Calculated properties

MoVS₄ (space group #187), +3% (0001) biaxial strain by r2SCAN+rVV10 -> net spin moment 0.17 Bohr magnetons per atom
CaFe₂GeO₆ (space group #5) by r2SCAN -> net spin moment 0.00 Bohr magnetons per atom
AlB₃N₄ (space group #187), P = 6 GPa by HSE06 -> computed band gap 3.25 eV
Mo₄SSe₃Te₄ (space group #6) by LDA -> harmonic average of the effective mass of holes over crystal directions 1.059 m0
Si3H (space group P-3m1), -1% biaxial strain in the (0001) plane by LDA -> wavenumber of the lowest-lying optical phonon at the Brillouin zone centre (negative if imaginary) 77.45 cm^-1
Mo₁₂Pt₂AgAl (space group #10), -3% (010) biaxial strain by LDA -> D(E) averaged from about 0.4 eV below to about 0.4 eV above EF 0.789 states/eV per atom
chalcopyrite ZnSnP₂ (space group #122) by PET-MAD-S 1.6 (machine-learned potential) -> wavenumber of the lowest-lying optical phonon at the Brillouin zone centre (negative if imaginary) 87.14 cm^-1
ReMoO₆ (space group #123), +2.4% biaxial strain in (001), no Poisson relaxation by PBEsol -> mean nearest-neighbour (NN) spacing 1.905 Å, minimum first-shell coordination distance d_min of Mo 1.917 Å, maximum distance from Mo to its first-shell neighbors 1.933 Å
BaGeF₆ (space group #166), +2.4% (0001) biaxial strain by TPSS -> cell volume per atom 14.7 A^3/atom; vs experiment: unstrained BaGeF6 (R-3m): volume = 13.63 Å³/atom (diffraction)
Pb₂Sn₂S₃Se (space group #6), +3% shear deformation between [010] and [100] by PBE -> strain energy 1.525 meV per atom, shear stress τ 0.614 GPa
Cs₂InSbBr₆ (space group #225), -1% (111) biaxial strain by PET-OMat-S (machine-learned potential) -> strain energy 0.163 meV per atom, half-trace of the in-plane stress tensor (compression negative) -0.056 GPa
HfZrN2 (space group P4/mmm), -1% uniaxial strain along [100] by r2SCAN -> unit-cell edge length c 4.557 Å, crystal density 10.54 g/cc, mean nearest-neighbour (NN) spacing 2.268 Å, minimum first-shell coordination distance d_min of Hf 2.268 Å, maximum distance from Hf to its first-shell neighbors 2.279 Å, mean ε_trans 0.285 %
InAlAsSb (space group #6), +2.25% uniaxial deformation along [100] by PET-MAD-S 1.6 (machine-learned potential) -> cell volume per atom 29.0 A^3/atom
CoAg2Al5 (space group P-3m1) by EAM (force field) (remark: doubtful: it relaxed to a cell whose proportions differ from the given one's by over 8%) -> wavenumber of the lowest-lying optical phonon at the Brillouin zone centre (negative if imaginary) 32.19 cm^-1
Rh (space group Fm-3m) by r2SCAN -> cell volume per atom 13.8 A^3/atom; vs experiment: volume = 13.75 Å³/atom (diffraction)
Fe2Pt3Ni3 (space group P4mm) by EAM (force field) -> elastic constant C44 97.02 GPa, Poisson's ratio (Voigt–Reuss–Hill average) 0.370, vL (polycrystal) 4.169 km s⁻¹, shear sound speed (polycrystalline) 1.895 km s⁻¹, Debye temperature from elastic constants 276.3 K
BaInP (space group #109), P = 4.5 GPa by optB86b-vdW -> cell volume per atom 27.2 A^3/atom
Ta₃GeSn₂ (space group #156) by SCAN -> cell volume per atom 22.3 A^3/atom
Sc₄YBN₆ (space group #156) by MACE-MPA-0 (machine-learned potential) (remark: without LO-TO splitting) -> top zone-centre optical mode 1082 cm^-1
Sr2ZrRuO6 (space group I4/m) by r2SCAN -> D(E) averaged from about 0.2 eV below to about 0.2 eV above EF 0.277 states/eV per atom, spin polarization around the Fermi energy -100 %, highest spin moment of any atom 1.462 μ_B
CrGa₂B₂ (space group #44) by PET-OMat-S (machine-learned potential) (remark: without LO-TO splitting) -> top zone-centre optical mode 943 cm^-1
LaYO₃ (space group #156) by GW (G0W0 from PBE) -> computed band gap 5.70 eV
Ag2CuSn (space group I-4m2) by PBEsol -> ΔEf 0.03 eV/atom
TaNbN₂ (space group #123) by SCAN -> Fermi velocity averaged over the Fermi surface 9.056 10⁵ m/s
Sr₂TiFeO₆ (space group #123) by HSEsol -> computed band gap 0.00 eV
MoSSe, nanosheet by HSE06@PBE -> computed band gap 2.11 eV
Sn₂Ge₃SiN₈ (space group #5) by MACE-MPA-0+D3(BJ) (machine-learned potential) -> bulk modulus B0 177 GPa
CSiO₄ (space group #216) by PBE -> wavenumber of the lowest-lying optical phonon at the Brillouin zone centre (negative if imaginary) -212.9 cm^-1, direction-averaged optical dielectric constant 2.326, n_avg (long-wavelength limit, mean over directions) 1.525, optical birefringence (extraordinary minus ordinary) 0.000
Pt3Cd3Ga2 (space group Pmm2), +0.8% uniaxial strain along [001] by PBE -> lattice parameter a 4.181 Å, b-axis lattice constant 7.252 Å, crystal density 11.86 g/cc, mean nearest-neighbour (NN) spacing 2.626 Å, minimum first-shell coordination distance d_min of Ga 2.430 Å, maximum distance from Ga to its first-shell neighbors 2.931 Å
TiNbCN (space group #160), +3.38% shear deformation between [11̄00] and [0001] by PBEsol -> D(E) averaged from about 0.2 eV below to about 0.2 eV above EF 0.352 states/eV per atom
BaSrTi₂O₆ (space group #123), -1.2% uniaxial deformation along [100] by r2SCAN -> strain energy 1.713 meV per atom, tension-positive uniaxial stress -3.724 GPa
SrS (space group Fm-3m), on the lattice of SrSe by mBJ -> computed band gap 3.83 eV; vs experiment: unstrained SrS (Fm-3m): band gap = 4.1 eV (298 K)